Crystal, Space group, Theory, Remark, ΔEf [eV atom⁻¹], measured
BaGeF, R-3m, GGA-PBEsol, -, -2.16, -
Co2Fe5Pd, Imm2, GGA-PBEsol, -, 0.15, -
montroydite (HgO), -, RPA@r²SCAN, doubtful: it includes the strain energy of another functional's geometry, -0.40, "formation enthalpy = -90.8 kJ/mol (red, 298.15 K)"
H4Sn, I-43m, LDA, doubtful: it includes the strain energy of another functional's geometry, 0.19, -
AsLaOPt, P4/nmm, r²SCAN, -, -2.08, -
Mn3Ni7PdPt, Fmmm, PET-OMat-S (machine-learned potential), -, -0.17, -
CaNb2O6, C2/m, GGA-PBEsol, -, -2.97, "CaNb2O6 (Pbcn): formation enthalpy = -2664 kJ/mol (powder, 298.15 K)"
Zr6FeNi, I4/mmm, GGA-PBEsol, -, -0.15, -
LaCuPO, R-3m, MACE-MPA-0 (machine-learned potential), -, -1.83, -
MoSn2S4Se2, C2/m, r²SCAN+rVV10, -, -0.51, -
Cd2MgSSe2, P3m1, LDA, doubtful: it includes the strain energy of another functional's geometry, -0.77, -
Fe6Ge6Mn, P6/mmm, N12, doubtful: it includes the strain energy of another functional's geometry, -0.28, -
V2AlC, R3m, BLYP, doubtful: it includes the strain energy of another functional's geometry, -0.52, "V2AlC (P63/mmc): formation enthalpy = -188 kJ/mol, or -0.488 eV per atom (give or take 0.037, at 298 K, from a reaction's equilibrium temperature)"
CaY3Zn8, R3m, PET-OMAD-S (machine-learned potential), -, -0.34, -
AlBrI2, P-1, r²SCAN, doubtful: it includes the strain energy of another functional's geometry, -1.10, -
CdPb7Te8, R3m, MACE-MPA-0 (machine-learned potential), -, -0.28, -
Zr3V2Se10, C2/m, r²SCAN+D3(BJ), -, -1.24, -
HfSi3Ti2, C2/c, r²SCAN, -, -0.80, -
CrIr4, I4/m, rMS-RPBEl, doubtful: it includes the strain energy of another functional's geometry, -0.09, -
Bi3Ga4Sb, R3m, r²SCAN, -, -0.07, -
Zn2Al2SiGeO8F2, C2, MS1, -, -2.44, -
NbPt4SSe9, P3m1, HSE, doubtful: it includes the strain energy of another functional's geometry, -0.57, -
As2CdRb2Sr, P-4m2, r²SCAN+D4+SOC, -, -0.76, -
AsBaSb, P21/m, MACE-MPA-0 (machine-learned potential), -, -0.78, -